Simulation summary

Task: estimate the GFN1-xTB (tight binding) result for hexagonal indium(III) nitride (-2.4% equibiaxial strain in (11-20)) (remark: without LO-TO splitting).
Answer: ω_max(Γ) 444 1/cm
Experiment gives InN (F-43m) a highest zone-centre phonon of 457 cm⁻¹ (film, Raman scattering).

Task: estimate the EAM (force field) result for Fe3CoPt4 (C2/m) (remark: without LO-TO splitting).
Answer: ω_max(Γ) 237 1/cm

Q: What does LDA+U give for MgZnO2 (P4/mmm) (-3% biaxial strain in the (001) plane) (remark: without LO-TO splitting)?
A: The ω_max(Γ) is 501 1/cm.

Task: estimate the r²SCAN result for ferruccite (sodium fluoborate) (Cmcm) (remark: without LO-TO splitting).
Answer: ω_max(Γ) 1104 1/cm

Q: What does rVV10 give for 2H-tungsten disulphide (P63/mmc) (under uniaxial strain of -2.25% in the [11-20] direction, other dimensions fixed) (remark: without LO-TO splitting)?
A: The ω_max(Γ) is 424 1/cm.
Experiment gives unstrained WS2 (P63/mmc) a highest zone-centre phonon of 438.3 cm⁻¹ (powder, 300 K, infrared reflectance).

Task: estimate the revPBE result for dhcp aluminium (+3% equibiaxial strain in (0001)) (remark: without LO-TO splitting).
Answer: ω_max(Γ) 330 1/cm

Q: What does PET-OMat-S+D3(BJ) (machine-learned potential) give for wurtzite indium(III) phosphide (remark: without LO-TO splitting)?
A: The ω_max(Γ) is 328 1/cm.
Experimentally, InP (zinc blende (B3), F-43m) has a highest zone-centre phonon of 306.9 cm⁻¹ (confocal micro-Raman).

Q: What does GGA-PBE give for Sr2AlBiO6 (Fm-3m) (on the lattice of Sr2AlTaO6) (remark: without LO-TO splitting)?
A: The ω_max(Γ) is 815 1/cm.

Task: estimate the MACE-MPA-0+D3(BJ) (machine-learned potential) result for Pb2ZrTiO6 (lead zirconate titanate 50/50) (Pmm2) (remark: without LO-TO splitting).
Answer: ω_max(Γ) 702 1/cm

Task: estimate the GGA-PBEsol result for wurtzite CdTe (P63mc) (remark: without LO-TO splitting).
Answer: ω_max(Γ) 145 1/cm
Experimentally, CdTe (F-43m) has a highest zone-centre phonon of 141 cm⁻¹ (Raman scattering).

Task: estimate the optB86b-vdW result for Ru3Rh (Pm-3m) (remark: without LO-TO splitting).
Answer: ω_max(Γ) 180 1/cm

Q: What does GGA-PBE give for Sc2PtGa (Fm-3m) (remark: without LO-TO splitting)?
A: The ω_max(Γ) is 220 1/cm.

Task: estimate the MACE-MPA-0+D3(BJ) (machine-learned potential) result for 1T-tin(IV) selenide (P-3m1) (under uniaxial strain of -2.25% in the [0001] direction, other dimensions fixed) (remark: without LO-TO splitting).
Answer: ω_max(Γ) 212 1/cm

Task: estimate the MACE-MPA-0 (machine-learned potential) result for SnGe (P63mc) (under uniaxial strain of +1.2% in the [0001] direction) (remark: without LO-TO splitting).
Answer: ω_max(Γ) 190 1/cm

Task: estimate the PET-MAD-S 1.6 (machine-learned potential) result for K2TaNbO6 (P4/mmm) (remark: without LO-TO splitting).
Answer: ω_max(Γ) 730 1/cm

Q: What does LDA give for Cd3ZnS4 (P-43m) (at 3 GPa) (remark: without LO-TO splitting)?
A: The ω_max(Γ) is 327 1/cm.

Task: estimate the r²SCAN result for zinc-blende SiGe (F-43m) (at 6 GPa) (remark: without LO-TO splitting).
Answer: ω_max(Γ) 441 1/cm
When Si0.5Ge0.5 (diamond-type random alloy, Fd-3m) is measured, the highest zone-centre phonon is 490 cm⁻¹ (film, 300 K, Raman scattering).

Task: estimate the GGA-PBEsol result for hexagonal barium dichloride (under uniaxial strain of -3% in the [0001] direction, other dimensions fixed) (remark: without LO-TO splitting).
Answer: ω_max(Γ) 228 1/cm

Q: What does PET-OMat-S (machine-learned potential) give for WSiC2 (R3m) (remark: without LO-TO splitting)?
A: The ω_max(Γ) is 760 1/cm.

Task: estimate the PET-OMat-S (machine-learned potential) result for Rb4WS4 (P-43m) (remark: without LO-TO splitting).
Answer: ω_max(Γ) 360 1/cm

Task: estimate the PET-OMat-S (machine-learned potential) result for a 2D sheet of WSSe (+1% in-plane biaxial strain) (remark: without LO-TO splitting).
Answer: ω_max(Γ) 407 1/cm

Task: estimate the GGA-PBE result for NbO2 (P42/mnm) (on the lattice of VO2) (remark: without LO-TO splitting).
Answer: ω_max(Γ) 882 1/cm

Q: What does r2SCAN+rVV10 give for CaZnO2 (P3m1) (remark: without LO-TO splitting)?
A: The ω_max(Γ) is 533 1/cm.

Q: What does GGA-PBE give for Sc4AlN5 (R-3m) (remark: without LO-TO splitting)?
A: The ω_max(Γ) is 676 1/cm.

Q: What does GGA-PBEsol give for gamma-P3N5 (Imm2) (at 4 GPa) (remark: without LO-TO splitting)?
A: The ω_max(Γ) is 1165 1/cm.

Task: estimate the PET-MAD-S 1.6 (machine-learned potential) result for Na4AuBiS4 (C2/m) (remark: without LO-TO splitting).
Answer: ω_max(Γ) 289 1/cm

Task: estimate the GGA-PBEsol result for w-boron nitride (P63mc) (under uniaxial strain of +0.5% in the [0001] direction) (remark: without LO-TO splitting).
Answer: ω_max(Γ) 1113 1/cm
When unstrained BN (hexagonal, AA' stacking, P63/mmc) is measured, the highest zone-centre phonon is 1366 cm⁻¹ (Raman spectroscopy).

Task: estimate the PET-OMAD-S (machine-learned potential) result for CsCl-type RuGa (remark: without LO-TO splitting).
Answer: ω_max(Γ) 221 1/cm

Q: What does PET-OMAD-S (machine-learned potential) give for RbCd2AsS (I-4m2) (remark: without LO-TO splitting)?
A: The ω_max(Γ) is 315 1/cm.

Q: What does GFN1-xTB (tight binding) give for SnSi4Ge5 (I-4m2) (remark: without LO-TO splitting)?
A: The ω_max(Γ) is 344 1/cm.

Task: estimate the SevenNet-0 (machine-learned potential) result for Pb2SnTiO6 (P4mm) (remark: without LO-TO splitting).
Answer: ω_max(Γ) 813 1/cm

Task: estimate the PBE+D3(BJ) result for trigonal tellurium (under 8 GPa pressure) (remark: without LO-TO splitting).
Answer: ω_max(Γ) 131 1/cm
In experiments on Te (crystalline tellurium, P3121) at ambient pressure, the highest zone-centre phonon is 142 cm⁻¹ (Raman scattering).